Simulation summary

GFN1-xTB (tight binding) run on InGaN2 (Pna21) finished: cell volume per atom = 14.9 Å3/atom
PBE run on NaSb (P21/c), +3% strain applied along the [100] axis finished: directionally averaged hole effective mass (harmonic mean) = 0.674 m_e, total energy per atom referenced to zero strain = 1.276 meV atom⁻¹, stress along the uniaxial loading direction (positive for tension) = 0.550 GPa
HSE06+D3(BJ) run on Au3CsO2 (P-3m1) finished: theoretical electronic band gap = 3.02 eV
rVV10 run on AlGaTi2 (P4/mmm), +1.5% strain applied along the [110] axis finished: electronic DOS in a window of about ±0.2 eV centered on the Fermi energy = 0.829 states/eV per atom, average electron speed at the Fermi level = 3.473 10⁵ m/s
r2SCAN run on AgCr7O12 (Im-3) finished: maximum local spin moment = 2.990 Bohr magnetons
r²SCAN+rVV10 run on ZnSiN2 (P-6m2), at 3 GPa finished: theoretical electronic band gap = 0.00 eV
PBE run on NbS5Ta (Pm) finished: cell volume per atom = 24.8 Å3/atom
PBE run on Al2BaO6Zr (P4/mmm) finished: directionally averaged hole effective mass (harmonic mean) = 1.974 m_e
PBEsol run on SeTeZr, freestanding sheet finished: average nearest-neighbor distance = 2.752 angstrom, thickness between the outermost atoms = 3.526 angstrom, lattice parameter a = 3.747 angstrom, ⟨d⟩ from the Zr site to its 6 NNs = 2.795 angstrom
PBE+D3 run on Al2SeTe (R3m) finished: electron effective mass = 0.37 m_e
PET-MAD-S 1.6 (machine-learned potential) run on B4Rh5 (P63/mmc), ε_biax = +2.4% in the (10-10) plane finished: cell volume per atom = 11.0 Å3/atom; vs observed: unstrained B4Rh5 (P63/mmc): volume = 10.72 Å³/atom (diffraction)
PBEsol run on GaN2Sc (P4/mmm) finished: E_form = -1.07 eV atom⁻¹
PET-MAD-S 1.6 (machine-learned potential) run on NiCu2Zn (P4/mmm), -1% biaxial strain in the (001) plane finished: total energy per atom referenced to zero strain = 1.626 meV atom⁻¹, average in-plane stress (tensile positive) = -2.336 GPa
PBEsol run on CoFe2Mn (Cmcm) finished: E_form = -0.05 eV atom⁻¹
r²SCAN+rVV10 run on Cd3SeTe2 (Imm2) finished: electron effective mass = 0.09 m_e
PBEsol run on wurtzite BeS finished: lowest zone-center optical phonon frequency (negative if imaginary) = 156.9 cm⁻¹, ⟨ε∞⟩ = 5.408, orientationally averaged refractive index in the long-wavelength limit = 2.326, birefringence Δn (ne − no) = 0.027
PBE run on RhO2, sheet finished: theoretical electronic band gap = 0.00 eV
MACE-MPA-0 (machine-learned potential) run on cubic PbTiO3 (Pm-3m), started as Pmmm finished: Debye temperature derived from elastic moduli = 476.1 K; vs observed: PbTiO3 (P4mm): Debye temperature = 337 K (polycrystal, calorimetric, specific heat)
r2SCAN run on PtHg2 (P4/mmm), -3% uniaxial strain along [110] finished: electronic DOS in a window of about ±0.2 eV centered on the Fermi energy = 0.324 states/eV per atom, total energy per atom referenced to zero strain = 1.801 meV atom⁻¹, stress along the uniaxial loading direction (positive for tension) = -0.975 GPa
PBE run on Hf2S2SeTe, freestanding sheet (remark: doubtful) finished: vacuum work function = 4.85 eV
LDA run on BaLiTeF (P4/nmm) finished: E_form = -2.47 eV atom⁻¹
rev-vdW-DF2 run on CoCu4IrMoW (Amm2) finished: electronic DOS in a window of about ±0.2 eV centered on the Fermi energy = 0.968 states/eV per atom
PBEsol run on BaSrRu2O6 (Imm2), at 10 GPa finished: magnetic moment per atom = 0.31 Bohr magnetons per atom
PBE run on Al7Ni2Y3 (R-3m) finished: E_form = -0.58 eV atom⁻¹